Simulation summary

## zinc-blende CdS (F-43m)
PBEsol results
volume: 24.7 Å³/atom
expt.: volume 24.81 Å³/atom (diffraction)

## monoclinic Ta4Cr2N3 (C2/m)
MACE-MPA-0 (machine-learned potential) results
VRH shear modulus G: 80.32 GPa
VRH-averaged elastic modulus E: 212.2 GPa
ν_H: 0.321
polycrystalline longitudinal elastic wave velocity v_l: 4.805 km s⁻¹
v_t (polycrystal): 2.467 km s⁻¹
θ_D^el: 357.7 K

## trigonal BiScO3 (bismuth scandate) (P3m1)
PBEsol results
computed band-gap energy: 1.34 eV

## rhombohedral TiGa3O6 (R3)
PW91 results
remark: doubtful: it includes the strain energy of another functional's geometry
formation energy: -2.05 eV/atom